First-principles data

AlPd2Ga (space group Cmcm) (on the lattice of MgPd2Ga) was studied in r2SCAN+SOC, where its calculated band gap E$_{g}$ equals 0.0 eV. GaAl$_{2}$PAs$_{2}$ (space group I$\bar{4}$m2) was studied in HSE06, where its calculated band gap E$_{g}$ equals 2.1 eV. Lu$_{2}$GaTe (space group R$\bar{3}$m) was studied in PBEsol, where its calculated band gap E$_{g}$ equals 0.0 eV. Within r2SCAN, La$_{2}$CuGe (space group Fm$\bar{3}$m) is found to have a calculated band gap E$_{g}$ of 0.0 eV. Within HISS, SiCl$_{3}$ (space group R$\bar{3}$) is found to have a calculated band gap E$_{g}$ of 7.0 eV. Ga$_{5}$P$_{2}$As$_{2}$Sb (space group Imm2) (keeping the In$_{5}$P$_{2}$As$_{2}$Sb lattice) was studied in HSE06, where its calculated band gap E$_{g}$ equals 0.0 eV. Zn4SSeTe2 (space group Amm2) was studied in r2SCAN50, where its calculated band gap E$_{g}$ equals 4.3 eV. Within HSE06, B$_{3}$N$_{2}$As (space group P3m1) (under 8 GPa) is found to have a calculated band gap E$_{g}$ of 0.0 eV. Within r2SCAN+rVV10, LiHgBr$_{3}$ (space group C2/m) (+1% biaxial strain parallel to (001), zero out-of-plane strain) is found to have a calculated band gap E$_{g}$ of 2.3 eV. Within WC, Y$_{2}$C (space group P6$_{3}$/mmc) is found to have a calculated band gap E$_{g}$ of 0.0 eV. Experimentally, Y2C (R-3m) has a band gap of 0 eV (metallic, no gap). CsAgS (space group P6$_{3}$/mmc) was studied in r2SCAN+D3(BJ), where its calculated band gap E$_{g}$ equals 0.9 eV. Within MVS, CaSnO$_{3}$ (space group C2/m) is found to have a calculated band gap E$_{g}$ of 3.4 eV. In experiments on CaSnO3 (Pnma), the band gap is 4.4 eV (powder, diffuse reflectance).